Computed values

We ran GGA-PBEsol on anti-Ruddlesden-Popper Ca₄Sb₂O (I4/mmm) (-1% (001) biaxial strain) and found that its strain perpendicular to the (001) plane is 0.607 %.
When PtS (P42/mmc) (+1.8% shear strain between [110] and [001]) is calculated with PET-OMAD-S (machine-learned potential), the strain energy per atom is 0.529 meV/atom and the stress in shear is 0.487 GPa.
When NaYFe₆O₈ (R3̄) is calculated with PBE+U, the formation energy per atom is -1.82 eV per atom.
When TaNbP2 (P1) (Imm2 order) is calculated with PET-MAD-S 1.6+D3(BJ) (machine-learned potential), the cell volume per atom is 15.6 Å³ per atom.
When CuAu-I ordered InGaAs₂ is calculated with vdW-DF2 (remark: doubtful), the Θ_D (elastic) is 241.8 K.
We ran MACE-MPA-0+D3(BJ) (machine-learned potential) on Y2TaNbO8 (P2) and found that its G_Hill is 64.99 GPa, its modulus of elasticity (Hill average) is 170.3 GPa, its Poisson's ratio ν_H in the Hill approximation is 0.310, its polycrystalline longitudinal sound velocity is 6.053 km/s, its transverse wave speed c_T in a polycrystalline solid is 3.176 km/s and its Θ_D (elastic) is 456.3 K.
When SnGe₂O₆ (C2) is calculated with GGA-PBEsol, the longest O–X distance (X = first-shell neighbor) is 1.950 Å.
In experiments on unstrained Mo (Im-3m), the volume is 15.58 Å³/atom (diffraction). When Mo (+2.4% uniaxial deformation along [111]) is calculated with SCAN, the cell volume per atom is 15.7 Å³ per atom.
When MgB₂TiO₆ (R3̄) is calculated with GGA-PBE, the calculated electronic band gap is 2.84 eV.
We ran GGA-PBE on Lu2CoAl8 (P4/mmm) and found that its density of states within about 0.4 eV of the Fermi energy is 0.315 states/eV per atom.
When SiGe (P6̄m2) (-1.5% (101̄0) biaxial strain) is calculated with GFN1-xTB (tight binding), the cell volume per atom is 22.7 Å³ per atom.
We ran GGA-PBE on PrCr₂B₂ (Fddd) and found that its formation energy per atom is -0.01 eV per atom.
We ran GGA-PBE on TaNbV₂O₁₀ (Pm) (remark: doubtful) and found that its hole conductivity effective mass (directional harmonic mean) is 3.840 m₀.
When Fe₃Rh₂Co₃Ga₂ (P4mm) is calculated with RPBE, the net magnetization is 1.44 μB per atom.
When CsW2N6 (Fd-3m) is calculated with r²SCAN, the density of states within about 0.4 eV of the Fermi energy is 0.985 states/eV per atom.
When Mg2ScGa3O8 (Cm) is calculated with r²SCAN (remark: doubtful), the hole conductivity effective mass (directional harmonic mean) is 1.944 m₀.
We ran GGA-PBE on K3Re2OBr10 (I4/mmm) (-3% uniaxial strain along [001]) and found that its net magnetization is 0.18 μB per atom.
When Sn₃SiO₈ (R3̄) is calculated with GGA-PBE, the hole conductivity effective mass (directional harmonic mean) is 2.328 m₀, the G_Hill is 103.0 GPa, the modulus of elasticity (Hill average) is 262.3 GPa, the elastic stiffness c11 is 361.1 GPa and the elastic stiffness c12 is 139.2 GPa.
When GeSiC₂ (P6₃mc) (cell parameters taken from SnSiC₂) is calculated with HSE06@PBE, the calculated minimum vertical band gap is 3.392 eV.
When a 2D form of Mo₂Te₃S is calculated with r²SCAN (remark: doubtful), the ionization potential is 4.87 eV.
We ran GGA-PBEsol on cubic BaTiO₃ (Pm3̄m) (+1.5% shear, axes [001] and [110]) and found that its hole conductivity effective mass (directional harmonic mean) is 1.084 m₀, its strain energy per atom is 1.117 meV/atom and its stress in shear is 1.909 GPa.
When InVN2Cl2 (Cm) (-1% biaxial strain in the (100) plane) is calculated with PBE+D3(BJ), the cell parameter a is 17.16 Å, the lattice parameter b is 3.294 Å, the c lattice constant is 3.929 Å, the D_calc is 3.958 g/cm3, the avg. NN distance r_NN is 2.061 Å and the shortest N–X distance (X in the first shell) is 1.646 Å.
Experimentally, Cu (Fm-3m) has a volume of 11.50 Å³/atom (diffraction). We ran LDA on Cu (R-3m) and found that its cell volume per atom is 10.8 Å³ per atom.
When Y₂Co₃Ga₉ (Cmcm) is calculated with GGA-PBE, the formation energy per atom is -0.48 eV per atom.
We ran LDA on W₃MoS₈ (P6̄m2) (-3% (0001) biaxial strain) and found that its strain energy per atom is 32.44 meV/atom and its mean in-plane normal stress in the tension-positive convention is -10.83 GPa.
In experiments on CdS (P63mc), the hole mass is 0.8 m_e (wurtzite). We ran PBE+D3 on wurtzite CdS and found that its hole conductivity effective mass (directional harmonic mean) is 0.327 m₀.
We ran PBE+U on RbMgHBr2 (Pmmm) (remark: doubtful) and found that its electron band mass is 0.51 m₀.
We ran r²SCAN on a 2D form of Re₃S₄Se₂ and found that its E_vac − E_F is 4.32 eV.
When LaSc (P4/mmm) (under biaxial strain of +2% in the (001) plane, other dimensions fixed) is calculated with optB88-vdW, the min. optical phonon freq. at Γ (imag. as negative) is 141.6 cm-1.
We ran GGA-PBEsol on PbSbO₃ (Fm3̄m) and found that its cell parameter a is 8.357 Å, its D_calc is 8.580 g/cm3 and its avg. NN distance r_NN is 2.212 Å.
We ran GGA-PBE on HfZrTiN₃ (Imm2) (+1.6% (001) biaxial strain) and found that its longest Ti–X distance (X = first-shell neighbor) is 2.276 Å and its strain perpendicular to the (001) plane is -1.065 %.
When Mg2AsCl (R3m) is calculated with PET-OMAD-S+D3(BJ) (machine-learned potential) (remark: doubtful: it relaxed to a cell whose proportions differ from the given one's by over 8%), the bulk modulus B is 32 GPa.